DFT results

Within CHGNet 0.3.0 (machine-learned potential), CoVO4 (space group Cmmm) is found to have an atomic volume of 10 Å3/atom. TiPBr (space group P-6m2) (-0.75% biaxial strain in the (0001) plane) was studied in rVV10, where its atomic volume equals 23 Å3/atom. Within DFT (PBE), monoclinic La2Ni15In11 (space group Cm) is found to have an enthalpy of formation of -0.2 eV/atom. A 2D sheet of NbWSe4 was studied in DFT (PBEsol), where its WF equals 5.4 eV. hexagonal NbMo3N4 (space group P-6m2) ((10-10) in-plane biaxial strain of -2%) was studied in PET-OMat-S (machine-learned potential), where its E_strained − E_unstrained equals 18.70 meV atom⁻¹ and its mean in-plane stress (negative in compression) equals -14.91 GPa. trigonal ordered MoS1.5Se0.5 (space group P3m1) (+3.6% uniaxial deformation along [1-100]) was studied in DFT-LDA, where its electron effective mass equals 0.60 m₀. Within DFT (PBEsol), rhombohedral NbAg (space group R-3m) is found to have a density of electronic states g(E) within roughly 0.2 eV on either side of the Fermi level of 0.861 states/eV per atom, an average vF of 5.583 10⁵ m/s and an energy per atom referenced to the Cmmm structure of 41.08 meV atom⁻¹. Within DFT (PBE), orthorhombic Lu3Cr2Si3 (space group Cmcm) is found to have a unit-cell parameter a of 4.101 Å, a unit-cell parameter b of 10.70 Å and a c-axis length of 13.47 Å. Within HSEsol, rutile GeO2 (space group P4_2/mnm) (under +4.5% shear between [110] and [001]) is found to have a calculated lowest direct bandgap of 3.029 eV. Measurements on unstrained GeO2 (rutile, P42/mnm) find a band gap of 4.68 eV (10 K, optical absorption). orthorhombic Co3Ni5B4 (space group Amm2) ((001) in-plane biaxial strain of -2%) was studied in DFT (PBE), where its unit-cell parameter a equals 4.151 Å, its unit-cell parameter b equals 6.889 Å, its c-axis length equals 7.162 Å, its ρ_calc equals 8.328 g cm⁻³, its ⟨dNN⟩ equals 2.062 Å and its shortest B–neighbor distance in the first coordination shell equals 1.945 Å. NbRh3 (space group Pm-3m) was studied in MACE-MPA-0 (machine-learned potential), where its bulk modulus B equals 265 GPa. trigonal Li2MnF6 (space group P-3m1) was studied in DFT (PBEsol), where its maximum local spin moment equals 2.390 Bohr magnetons. rhombohedral LiAuF6 (space group R-3) ((0001) in-plane biaxial strain of +0.8%) was studied in DFT-LDA, where its atomic volume equals 11 Å3/atom. Within DFT (PBE), NaLi2Bi3S6 (space group C2/m) (+1.5% biaxial strain in the (010) plane) (remark: doubtful) is found to have a harmonic mean of the directional hole effective masses of 1.056 m₀. RbPbCl3 (space group Pm-3m) (at 2 GPa) was studied in DFT (PBE), where its calculated bandgap equals 1.8 eV. Within DFT (PBEsol), trigonal ordered AlAs0.5Sb0.5 (space group P3m1) is found to have a bulk modulus B of 61 GPa.